DFT results

Task: estimate the LDA result for a sheet of ScSbS3 (P21/m) (1 layer).
Answer: hole effective mass mh* harmonically averaged over directions 0.815 mₑ

Q: What does SCAN+rVV10 give for orthorhombic CaMg3La2Pt4 (C222, No. 21)?
A: The mean atomic volume is 21.6 Å^3/atom.

Q: What does PBEsol give for tetragonal Ba4SrCa3Bi4 (I-42m, No. 121)?
A: The bulk elastic modulus is 26 GPa.

Task: estimate the PET-OMat-S (machine-learned potential) result for Ag5Se (P-62m).
Answer: E_form 0.01 eV atom⁻¹

Q: What does r2SCAN give for TiNiAl5 (P4/mmm)?
A: The density of states N(E) averaged over approximately EF ± 0.4 eV is 0.439 states/eV per atom.

Q: What does HSE06 give for a tetragonal SrCa3Zn2(110) slab (P4mm, No. 99) (t_film = 7.9 Å) (remark: doubtful)?
A: The density of states N(E) averaged over approximately EF ± 0.2 eV is 0.725 states/eV per atom.

Task: estimate the DD-PBE0 result for monoclinic barium orthotitanate.
Answer: computed widest band gap in the vicinity of the Fermi level 6.732 eV and computed HOMO-LUMO gap 6.732 eV

Q: What does EAM (force field) give for NiCu5Al6 (Cmmm) (remark: doubtful: it relaxed to a cell whose proportions differ from the given one's by over 8%; without LO-TO splitting)?
A: The highest-frequency Γ mode without LO–TO splitting is 302 cm-1.

Task: estimate the EAM (force field) result for tetragonal Cu4PtAg4 (I4/mmm, No. 139).
Answer: Hill-averaged shear modulus GH 38.62 GPa, Young's modulus (Voigt–Reuss–Hill average) 105.0 GPa, elastic constant C11 186.4 GPa, elastic constant C12 74.23 GPa, elastic constant C13 113.3 GPa and elastic constant C33 148.8 GPa

Task: estimate the LDA result for neutral Vac_Ga in monoclinic ScInGa2N4 (C2/m, No. 12) (supercell size: 32 atoms) (remark: doubtful: the moment doesn't fit the electron count, so bands are partly filled on this k-mesh).
Answer: total spin magnetic moment of the cell 1.611 Bohr magnetons and highest spin magnetic moment among all atomic sites 0.246 Bohr magnetons

As measured, undoped AgCd2GaS4 (Pmn21) has a band gap of 2.28 eV (single crystal, 297 K, optical absorption edge).
Task: estimate the PBE0 result for Pb substituting for Ga in AgCd2GaS4 (Pmn21) (1 in 4) (remark: doubtful).
Answer: computed widest band gap in the vicinity of the Fermi level 1.162 eV

Measurements on CrB2 (P6/mmm) find an ordered moment of 0.5 μB (for Cr, in a cycloidal order, by neutron scattering, on a very thin sample).
Task: estimate the BLYP result for AlB2-type CrB2 (P6/mmm).
Answer: density of states N(E) averaged over approximately EF ± 0.2 eV 0.889 states/eV per atom, Fermi velocity averaged over the Fermi surface 2.543 10⁵ m/s, electron spin polarization in an energy window around EF 54.76 % and highest spin magnetic moment among all atomic sites 0.870 Bohr magnetons

Task: estimate the PBEsol result for Y_Hf (next to 9 Hf, 1 Mo and 4 Pd) in tetragonal Hf4MoPd (P4/mmm, No. 123) (substituted fraction x = 1/16).
Answer: substitution energy E_sub 0.36 eV

Q: What does r2SCAN give for tetragonal NiIn4Ag (P4/mmm, No. 123)?
A: The computed bandgap energy is 0.00 eV.

Q: What does HSE06 give for trigonal NaTl2CrCl6 (P-3m1, No. 164)?
A: The E_form is -1.43 eV atom⁻¹.

Q: What does PBEsol give for Ga_In (site 1 of 3) in tetragonal CoIn6 (P4/mmm, No. 123) (substituted fraction x = 1/24)?
A: The substitution energy E_sub is 0.04 eV.

Q: What does HISS give for the (101) facet of Z phase (NbCrN) (t_film = 5.5 Å) (remark: doubtful: it includes the strain energy of another functional's geometry)?
A: The surface energy σ is 4.05 J m⁻².

Task: estimate the PBEsol result for triclinic Zn2MnNbO6 (P1, No. 1).
Answer: shear sound speed (polycrystalline) 3.426 km s⁻¹ and Debye temperature derived from elastic moduli 519.9 K

Task: estimate the optB86b-vdW result for rhombohedral ZrInSeS (R3m, No. 160) (remark: doubtful: it includes the strain energy of another functional's geometry).
Answer: E_form -1.15 eV atom⁻¹

Task: estimate the PBEsol result for Ir_Pt in cubic platinum (Pt) (Fm-3m, No. 225) (substituted fraction x = 1/27).
Answer: substitution energy E_sub 0.31 eV

Task: estimate the r²SCAN+rVV10 result for the (10-10) surface of Sc2Co3Ga (P63/mmc) (8.6 Å film) (remark: doubtful: it includes the strain energy of another functional's geometry).
Answer: surface energy σ 2.13 J m⁻²

Task: estimate the PBEsol result for a thin (111)-oriented layer of VPd3 (approximately 11 Å thick, with Ni on the outermost Pd sites).
Answer: total magnetic moment per atom 0.21 Bohr magnetons per atom

Q: What does SG4 give for the (010) surface of RbGeF2Cl (P21/m) (9.0 Å film)?
A: The valence band maximum below the vacuum level is 5.74 eV.

Experimentally, bulk HfSe2 (1T, P-3m1) has a smallest direct gap of 2.02 eV (reflectivity).
Task: estimate the PBE0@PBE result for a sheet of 1T-HfSe2 (P-3m1) (2 layers).
Answer: computed direct band gap 3.101 eV